First-principles data

Calculations on La6FeRu (space group No. 11) with r2SCAN yield a volumetric mass density of 6.67 g/cm3, an energy above the lowest-energy combination of other phases of 103 meV per atom, an E_coh per atom of 4.37 eV per atom and a total DOS at the Fermi energy of 0.86 per eV per atom. With r²SCAN+rVV10, we obtain for MgSnSb2 (space group No. 115) a volumetric mass density of 4.69 g/cm3, an energy above the lowest-energy combination of other phases of 42 meV per atom and an E_coh per atom of 2.87 eV per atom. With r2SCAN, we obtain for Nd2TiVO6 (space group No. 14) (remark: 4f moments left out) a site magnetic moment (max.) of 1.93 Bohr magnetons, a magnetisation μ0M of 0.00 T and an energy of the lowest non-ferromagnetic order relative to the ferromagnetic state of -26 meV per magnetic atom. With r²SCAN+rVV10, we obtain for RuNF2 (space group No. 14) a magnetic moment of 0.0 μ_B/atom. Calculations on ZrSi2N4 (space group No. 82) with r2SCAN yield a magnetic moment of 0.0 μ_B/atom. With r²SCAN+U, we obtain for Na2MnNb2O5 (space group No. 160) a site magnetic moment (max.) of 3.82 Bohr magnetons, a magnetisation μ0M of 0.00 T and an energy of the lowest non-ferromagnetic order relative to the ferromagnetic state of -257 meV per magnetic atom. With PBEsol, we obtain for the Ti3BO(023) surface (space group No. 63) an electron work function of 4.1 eV. With r2SCAN, we obtain for P3N5 (space group P21/c) a K0 of 128 GPa. As measured, P3N5 (Imm2) has a bulk modulus of 130.3 GPa (powder, high-pressure XRD). With r2SCAN, we obtain for Ca2GaSnN3 (space group No. 12) a volumetric mass density of 4.66 g/cm3, an energy above the lowest-energy combination of other phases of 73 meV per atom and an E_coh per atom of 4.22 eV per atom. Calculations on Mg5CrAs4 (space group No. 11) with r²SCAN+rVV10 yield a cell volume per atom of 22 Å3/atom. Calculations on In7Si2 (space group Cmcm) with r2SCAN yield an E_form of 0.0 eV per atom. Calculations on HfAsN3 (space group Pmn21) with r2SCAN yield a theoretical band gap of 0.0 eV. Calculations on Co3TiS5 (space group No. 164) with r²SCAN+rVV10 yield an E_form of -0.8 eV per atom. Calculations on the cubic K2SiF6(110) surface with r2SCAN yield a surface energy of 0.2 J m-2. Calculations on InTiN2 (space group No. 143) with r2SCAN yield an E_form of -0.9 eV per atom. With r²SCAN+U, we obtain for Cu3NiO5 (space group No. 2) an E_form of -0.8 eV per atom.